{"compound": "Ta2W2Ge3Si5", "space_group": "Pm", "system": "Al substituting for Si (site 4 of 5), 10% Al", "method": "r2SCAN meta-GGA", "lattice constant a [Å]": 4.683, "lattice constant b [Å]": 4.645, "lattice constant c [Å]": 8.080, "mean distance from the doped site to its 10 nearest neighbours [Å]": 2.708, "change in volume per atom [%]": 0.723}
{"compound": "trigonal Cd2SSe", "space_group": "P3m1", "method": "GGA-PBE", "lattice constant a [Å]": 4.291, "lattice constant c [Å]": 7.006, "density [g/cm³]": 4.992, "mean distance to the nearest neighbour [Å]": 2.600, "shortest distance between two atoms [Å]": 2.572}
{"compound": "cubic Mg3MnO4", "space_group": "Pm-3m", "system": "Fe_Mn, sublattice concentration 1/4", "method": "GGA-PBEsol", "lattice constant a [Å]": 4.253, "mean distance from the doped site to its 6 nearest neighbours [Å]": 2.120, "change in volume per atom [%]": -0.682}
{"compound": "InGaNAs", "space_group": "R3m", "system": "O substituting for N, 1 in 7", "method": "GGA-PBE", "lattice constant a [Å]": 3.843, "lattice constant c [Å]": 18.67, "mean distance from the doped site to its nearest neighbour [Å]": 1.978, "change in volume per atom [%]": 1.165}
{"compound": "trigonal Mg2Zn4S3Te3", "space_group": "P3m1", "system": "P_S (site 2 of 3), sublattice concentration 1/9", "method": "GGA-PBEsol", "lattice constant a [Å]": 4.108, "lattice constant c [Å]": 20.33, "mean distance from the doped site to its 4 nearest neighbours [Å]": 2.395, "change in volume per atom [%]": 0.084}
{"compound": "Rb2PtC2", "space_group": "P-3m1", "method": "GGA-PBEsol", "lattice constant a [Å]": 5.346, "lattice constant c [Å]": 5.195, "density [g/cm³]": 5.038, "mean distance to the nearest neighbour [Å]": 2.155, "mean distance from Pt to its 2 nearest neighbours [Å]": 1.960, "lab value": "a = 5.369, c = 5.224 Å (diffraction)"}
{"compound": "rhombohedral BiGaO3", "space_group": "R3c", "method": "GGA-PBE", "lattice constant a [Å]": 5.598, "lattice constant c [Å]": 13.98}
{"compound": "cubic Li2PdIn", "space_group": "F-43m", "system": "Ga_In, sublattice concentration 1/8", "method": "GGA-PBEsol", "lattice constant a [Å]": 6.269, "mean distance from the doped site to its 8 nearest neighbours [Å]": 2.605, "change in volume per atom [%]": -1.710}
{"compound": "tetragonal Na2Ag2SeS", "space_group": "P4mm", "method": "DFT-LDA", "lattice constant a [Å]": 4.063, "lattice constant c [Å]": 6.996, "density [g/cm³]": 5.360, "mean distance to the nearest neighbour [Å]": 2.717, "mean distance from S to its 9 nearest neighbours [Å]": 2.791}
{"compound": "tetragonal PdAu", "space_group": "P4/nmm", "system": "Cd_Pd, sublattice concentration 1/16", "method": "GGA-PBE", "lattice constant a [Å]": 2.868, "lattice constant c [Å]": 8.130, "mean distance from the doped site to its 12 nearest neighbours [Å]": 2.866, "change in volume per atom [%]": 0.775}
{"compound": "orthorhombic W2S3Se", "space_group": "Pmn21", "method": "PBE+D3(BJ)", "lattice constant a [Å]": 3.184, "lattice constant b [Å]": 12.35, "lattice constant c [Å]": 5.509}
{"compound": "GaAlP2", "space_group": "P3m1", "system": "Se substituting for P (site 3 of 6), 16.7% Se", "method": "GGA-PBEsol", "lattice constant a [Å]": 3.912, "lattice constant c [Å]": 19.01, "mean distance from the doped site to its 4 nearest neighbours [Å]": 2.481, "change in volume per atom [%]": 3.587}
{"compound": "orthorhombic ZrO2", "space_group": "Ccce", "system": "Hf_Zr, +1.5% (110) epitaxial strain, dopant fraction 1/8", "method": "GGA-PBE", "lattice constant a [Å]": 5.084, "lattice constant b [Å]": 5.200, "lattice constant c [Å]": 5.359, "mean distance from the doped site to its 4 nearest neighbours [Å]": 2.070, "change in volume per atom [%]": -0.088}
{"compound": "orthorhombic Nb2WMoS8", "space_group": "Pmm2", "system": "Ta_Nb (site 2 of 2), sublattice concentration 1/4", "method": "r2SCAN+rVV10", "lattice constant a [Å]": 3.261, "lattice constant b [Å]": 12.12, "lattice constant c [Å]": 5.650, "mean distance from the doped site to its 6 nearest neighbours [Å]": 2.447, "change in volume per atom [%]": 0.223}
{"compound": "WTi3C4", "space_group": "R-3m", "system": "Hf substituting for Ti (site 2 of 2), 1 in 12", "method": "GGA-PBE", "lattice constant a [Å]": 3.081, "lattice constant c [Å]": 30.33, "mean distance from the doped site to its 6 nearest neighbours [Å]": 2.233, "change in volume per atom [%]": 1.496}
{"compound": "wurtzite AlAs", "space_group": "P63mc", "system": "Si substituting for Al, 12.5% Si", "method": "GGA-PBE", "lattice constant a [Å]": 4.062, "lattice constant c [Å]": 6.590, "mean distance from the doped site to its 4 nearest neighbours [Å]": 2.475, "change in volume per atom [%]": -0.229}